Formula; Symmetry; System; Functional; Remark; Result; experiment
L21 Pd2ZrSn; -; at the r²SCAN equilibrium geometry; RPA; from hcp Zr and white Sn; formation energy -0.84 eV/atom; -
CdIn2S4; Fd-3m; -; HSE06 hybrid DFT; -; calculated least direct gap 2.37 eV; smallest direct gap = 2.5 eV (300 K, reflectivity)
stannite-type CZGeSe; -; -; HSE06+D3; -; calculated band gap 1.02 eV; Cu2ZnGeSe4 (I-4): band gap = 1.38 eV (powder, diffuse reflectance)
orthorhombic CsGdZnTe3; Cmcm; cell and ions relaxed in r2SCAN+rVV10; LC-ωPBE; -; calculated band gap 6.42 eV; band gap = 2.12 eV (orthorhombic, approximate)
Zr2InC MAX phase; -; -; BLYP; -; "lattice constant a 3.417 Å; lattice constant c 15.225 Å"; a = 3.349 Å (powder, X-ray diffraction)
iseite (Mn2Mo3O8); -; cell and ions relaxed in r2SCAN+U; PBEsol+DMFT at 600 K, paramagnetic; -; calculated band gap 1.30 eV; -
BaMn2As2; I4/mmm; -; r2SCAN meta-GGA; -; calculated band gap 0.57 eV; band gap = 0.86 eV (single crystal, infrared transmission)
alpha-silver orthovanadate; -; at the r²SCAN equilibrium geometry; LAK; -; calculated band gap 1.33 eV; -
CdCl2-type nickelous chloride; R-3m; -; revPBE+D3; D3 may have made this false; spin moment of Ni 1.48 μB; ordered moment = 2.11 μB (CdCl2 type, for Ni)
monoclinic K2EuGeSe5; P21/c; -; r2SCAN+D4; -; calculated band gap 0.29 eV; band gap = 1.84 eV (monoclinic)
cubic ZrO2; Fm-3m; -; optB86b-vdW; without LO-TO splitting; highest zone-center phonon frequency 565 cm-1; ZrO2 (monoclinic, P21/c): highest zone-centre phonon = 757 cm⁻¹ (highest Raman-active mode, Raman spectroscopy)
monoclinic FePS3 (iron thiophosphate); C2/m; -; DFT (PBEsol); -; net magnetic moment 0.00 μB/atom; -
alpha-elemental iron; -; -; revPBE; -; lattice constant a 2.853 Å; a = 2.86 Å
monoclinic MnB4 (manganese tetraboride); P21/c; -; SCAN; -; spin moment of Mn 0.31 μB; -
rock-salt sodium fluoride; Fm-3m; -; vdW-DF2; -; "isotropic shear modulus 32.9 GPa; isotropic Young's modulus 80.9 GPa; isotropic Poisson's ratio 0.231; elastic constant C11 106 GPa; elastic constant C12 22.1 GPa; elastic constant C13 22.1 GPa"; shear modulus = 31.4 GPa (298 K, ultrasonic pulse superposition), Young's modulus = 76 GPa, Poisson's ratio = 0.24 (cubic, polycrystal, 293 K), C11 = 97 GPa (NaCl type, single crystal, 300 K), C12 = 24 GPa (NaCl type, single crystal, 298 K)
cubic trisilicon tetranitride; -; -; HSEsol; -; Debye temperature 1346 K; Si3N4 (phase not stated): Debye temperature = 1150 K